Simulation summary

- cubic double perovskite strontium chromium rhenium oxide: vdW-DF-C09 (remark: doubtful) density of states within about 0.2 eV of the Fermi level 0.510 states/eV per atom
- Li2TaNbO6 in R3, +1% biaxial strain in the (0001) plane: HSE06@PBE calculated band gap 5.41 eV
- OsO4 in C2/c: r2SCAN+rVV10 volume 14.7 Å³ per atom [experiment: OsO4 (C2): volume = 16.43 Å³/atom (diffraction)]
- GeOSe in P213: DFT-PBE calculated band gap 0.00 eV
- RbBaCrO3 in Cmce: PBE+U net magnetic moment 0.50 μB per atom
- Ba2SbVO6 in Amm2: DFT-HSE06 calculated band gap 4.01 eV
- HfWS2Te2 in P-6m2, (0001) plane strained biaxially by -3%: rev-vdW-DF2 volume 22.5 Å³ per atom
- Al4In2N5P in P3m1, (0001) plane strained biaxially by -0.5%: PET-MAD-S 1.6 (machine-learned potential) volume 13.3 Å³ per atom
- Co2MnRb3F9 in P63/mmc: PBE+U largest spin moment on one atom 4.690 μB
- magnesia (MgO) in Fm-3m, (111) plane strained biaxially by +0.8%: DFT-PBE energy relative to the unstrained cell 1.282 meV/atom, mean in-plane stress, positive in tension 2.949 GPa
- Ni2FeMn in C2/m: MEAM (force field) (remark: not the ground state) volume 11.6 Å³ per atom
- NiCo2RuSi8 in P2/m: WC calculated band gap 0.00 eV
- GaIn2N3 in Pm, uniaxial strain ∥ [010]: -1.2%: DFT-PBEsol longest distance from Ga to its first shell of neighbours 2.001 Å, mean transverse strain 0.345 %
- t-tellurium, uniaxial strain ∥ [1-100]: +1.2%: DFT-PBEsol energy relative to the unstrained cell 0.321 meV/atom, uniaxial stress, positive in tension 0.370 GPa
- SbTaO4 in Cmmm: SevenNet-l3i5 (machine-learned potential) bulk modulus 149 GPa
- ErTa in P-6m2: PBEsol+U net magnetic moment 1.51 μB per atom
- AlCdS2Cl in P2/m, 1.5 GPa: PBEsol+D3(BJ) mean electron effective mass 0.26 electron masses
- Nb3CN2 in Pmmn: PET-OMAD-S (machine-learned potential) volume 10.7 Å³ per atom
- 4H-elemental silver in P63/mmc: DFT-PBE volume 17.9 Å³ per atom [experiment: volume = 18.04 Å³/atom (diffraction)]
- NbTiBa2O6 in P4/mmm: DFT-r2SCAN (remark: doubtful: it includes the strain energy of another functional's geometry) formation energy -3.23 eV per atom
- TaNbO5 in Cmcm, at 8 GPa: DFT-PBE volume 16.3 Å³ per atom
- Ti2V2Si3Hf in Pmmm: PET-OMat-S (machine-learned potential) lowest optical phonon at the zone centre (negative if imaginary) 91.84 cm⁻¹
- zinc blende aluminium arsenide in F-43m: DFT-PBEsol lattice constant a 5.681 Å, density 3.691 g/cm³, mean distance to the nearest neighbour 2.460 Å, shortest distance from Al to another atom 2.460 Å [experiment: a = 5.66 Å (298 K), density = 3.76 g/cm³ (zincblende)]
- MoWSi4 in Cmmm, (100) plane strained biaxially by -1.5%: PET-OMAD-S (machine-learned potential) volume 13.0 Å³ per atom
- AlGaN2 in P3m1, uniaxial strain ∥ [1-100]: +0.5%: DFT-PBEsol mean transverse strain -0.123 %
- cubic perovskite barium titanium oxide, optimization started from an orthorhombic Pmmm cell: DFT-PBE formation energy -3.07 eV per atom [experiment: BaTiO3 (P4mm): formation enthalpy = -1659.8 kJ/mol (298 K)]
- CuSeO4 in Cmcm, +1.5% uniaxial strain along [100]: DFT-PBEsol net magnetic moment 0.17 μB per atom
- platinum monogermanide (PtGe) in F-43m: DFT-PBEsol volume 21.4 Å³ per atom [experiment: PtGe (Pnma): volume = 16.14 Å³/atom (diffraction)]
- ZrHfPb2O6 in P4/mmm: DFT-PBE volume 14.5 Å³ per atom
- GaIn5N6 in Pmm2: GFN1-xTB (tight binding) shear modulus (Hill average) 33.67 GPa, Young's modulus (Hill average) 88.57 GPa, Poisson's ratio (Hill average) 0.315, Vickers hardness (empirical estimate) 5.084 GPa, longitudinal speed of sound in a polycrystal 4.520 km/s, transverse speed of sound in a polycrystal 2.348 km/s
- WMo3O12, sheet: DFT-r2SCAN (remark: doubtful) electron affinity 7.33 eV
- silver cobaltite (AgCoO2) in R-3m, lattice fixed to that of NaCoO2: DFT-r2SCAN elastic constant C33 388.0 GPa, elastic constant C44 30.05 GPa, Poisson's ratio (Hill average) 0.411